When ZrNbFe (P4/mmm) ((1+1) SL) is calculated with LDA, the net spin moment is 0.1 μB per atom. When WRu2In (Fm-3m) is calculated with HSE12s, the DOS within ~0.4 eV of EF is 1.095 states/eV per atom. We ran r2SCAN+rVV10 on V2CoIrNi2Si6 (Pc) ((2+2) SL) and found that its hole conductivity effective mass (directional harmonic mean) is 1.618 m_e. When Zr6Ga2CN (C2/m) (1 + 1 superlattice) is calculated with PBEsol, the volume is 17 Å³ per atom. When MgAl2Se4 (I-4) is calculated with v2-sregTM, the CBM effective mass is 0.29 m_e. We ran PBEsol on metacinnabar (mercury sulfide) and found that its Hill shear modulus is 15.88 GPa, its Hill Young's modulus EH is 43.79 GPa, its elastic constant C11 is 71.12 GPa, its elastic constant C12 is 54.68 GPa, its elastic constant C44 is 24.63 GPa and its ν_VRH is 0.379. Experiment gives it a C11 of 81.3 GPa (cubic), a C12 of 62.2 GPa (cubic) and a C44 of 26.4 GPa (cubic). When tetragonal barium titanate is calculated with r2SCAN, the volume is 13 Å³ per atom. Experimentally, it has a volume of 12.81 Å³/atom (298 K, diffraction). When K2BiSbS2Te2 (Pm) ((3+3) SL) is calculated with LDA (remark: doubtful: it includes the strain energy of another functional's geometry), the ΔEf is -0.7 eV per atom. We ran HISS on BaLa2Co (R3m) and found that its volume is 38 Å³ per atom. We ran PBEsol on Sr3Pb3Sn2O2 (R-3m) ((2+2) SL) and found that its volume is 26 Å³ per atom. When WIr4 (I4/m) is calculated with PBEsol, the DOS within ~0.4 eV of EF is 0.847 states/eV per atom. We ran PBEsol on SrCoPdGa (P2_1/m) ((2+2) SL) and found that its ΔEf is -0.4 eV per atom. We ran r2SCAN on LiCuSiS3 (P1) ((1+1) SL) (remark: doubtful) and found that its CBM effective mass is 0.32 m_e. We ran HSE06 on Ba2La2Cu2Se3S3 (P-1) ((2+2) SL) and found that its ρ is 5.033 g/cm3, its nearest-neighbor distance averaged over all atoms is 2.716 Å, its unit-cell parameter a is 8.404 Å, its unit-cell edge length b is 8.944 Å, its c is 9.105 Å and its average distance between each S atom and its closest neighbour is 2.553 Å. When Cr6CuPt (P-4m2) ((2+2) SL) is calculated with optB86b-vdW, the net spin moment is 0.1 μB per atom. When Cu2InGaO4 (R-3m) ((1+1) SL) is calculated with PBEsol+U, the hole conductivity effective mass (directional harmonic mean) is 2.046 m_e. When CoPtCu (C2/m) is calculated with PBEsol, the DOS within ~0.4 eV of EF is 1.059 states/eV per atom, the DOS spin polarization near EF is -61.50 % and the largest on-site spin moment is 1.728 μ_B. When ZrTiS2 (Pmmn) (2 + 2 superlattice) is calculated with r2SCAN, the DOS within ~0.4 eV of EF is 0.511 states/eV per atom. When TaNbPt2Se6Te2 (P3m1) ((2+2) SL) is calculated with optB88-vdW, the DOS within ~0.4 eV of EF is 0.360 states/eV per atom. When TiMgGa (P6_3/mmc) is calculated with HSE06, the DOS within ~0.4 eV of EF is 0.386 states/eV per atom, the Hill shear modulus is 62.28 GPa, the Hill Young's modulus EH is 152.9 GPa, the elastic constant C11 is 165.4 GPa, the elastic constant C12 is 78.33 GPa and the elastic constant C13 is 36.91 GPa. We ran PET-OMat-S (machine-learned potential) on FeCoRuGe (R-3m) ((2+2) SL) and found that its Hill shear modulus is 69.07 GPa, its Hill Young's modulus EH is 185.4 GPa, its ν_VRH is 0.342, its isotropic aggregate VP is 5.537 km/s, its vt (polycrystal) is 2.711 km/s and its Debye temperature (elastic) is 388.1 K. When TaWS4 (R3m) ((1+1) SL) is calculated with HSE06+D3(BJ), the DOS within ~0.4 eV of EF is 0.276 states/eV per atom. When L12 titanium trialuminide is calculated with EAM (force field), the volume is 17 Å³ per atom. When Mg4CoCu3 (P4/mmm) is calculated with PBEsol+SOC, the net spin moment is 0.1 μB per atom. When NdPt2SiGe (I4mm) ((1+1) SL) is calculated with PBEsol, the ΔEf is -0.9 eV per atom. When a sheet of BSe is calculated with r2SCAN+D3(BJ), the CBM depth below vacuum is 2.9 eV. When a 2D sheet of MnSeTe (two monolayers stacked with a 180° twist, selenium above selenium) is calculated with r2SCAN+rVV10, the net spin moment is 1.0 μB per atom. We ran revTPSS on Zr2Co (I4/mmm) and found that its calculated band gap is 0.0 eV. When Zr2Co (I4/mcm) is measured, the band gap is 0 eV (a metal, no gap). We ran PBEsol+DMFT on Cr2Ga (I4/mmm) and found that its largest long-lived d-shell local moment in the paramagnetic state is 0.264 μ_B, its highest instantaneous on-site magnetic moment of the d electrons is 1.968 μ_B and its effective mass enhancement is 1.354. When Tl2Al2P2SbAs (Pm) ((2+2) SL) is calculated with MS1, the ΔEf is -0.1 eV per atom. We ran RS-DDH on CaMgPN3 (Cm) (1 + 1 superlattice) and found that its calculated band gap is 4.6 eV. We ran PBEsol on Y2SnGe (C2/m) ((2+2) SL) and found that its Debye temperature (elastic) is 312.5 K.